Computed values

[HSE06+D3] CdGeN2 (I-42d): heat of formation = -0.07 eV/atom
[r²SCAN+rVV10] PtSc6Cl10 (P-1): heat of formation = -2.17 eV/atom
[r²SCAN+U+rVV10] Fe4Ge(BO3)4(SO4)2 (P-3): heat of formation = -1.93 eV/atom
[r²SCAN+D4] alpha-VTeO4 (P2_1/c): heat of formation = -1.90 eV/atom
[r2SCAN meta-GGA] Be4GeSi3N8 (P1): heat of formation = -1.24 eV/atom
[r2SCAN meta-GGA] Ta8MoN9 (R3m): heat of formation = -1.24 eV/atom
[r2SCAN meta-GGA] Bi2O2Se (I4/mmm): heat of formation = -1.05 eV/atom [expt.: formation enthalpy = -437.7 kJ/mol (298 K, temperature dependence of measured decomposition pressure)]
[r2SCAN meta-GGA] Al2TiO5 (C2/c): heat of formation = -3.26 eV/atom [expt.: Al2TiO5 (Cmcm): formation enthalpy = -2625.5 kJ/mol (298 K)]